DFT results

compound & symmetry & case & experiment & method & result \\
\hline
trigonal Cd$_4$Hg$_2$SSe$_5$ & P3m1 & substitutional As on the Se site (site 2 of 5), on 1 of 15 sublattice sites & - & DFT-PBE & lattice constant a 4.357 Å; lattice constant c 21.53 Å; mean distance from the doped site to its 4 nearest neighbours 2.617 Å; change in volume per atom -0.215 % \\
(010) orthorhombic ZrTiSi$_4$ surface & Amm2 & 5.4 Å thin film & - & DFT-PBEsol & work function 4.44 eV \\
Ni2B & I4/mcm & - & volume 8.82 Å³/atom (diffraction) & DFT-r2SCAN & volume 8.5 Å³ per atom \\
α-MgH2 & P42/mnm & (100) surface, 11.3 Å film & - & PET-MAD-S 1.6+D3(BJ) (machine-learned potential) & surface energy 0.81 J/m² \\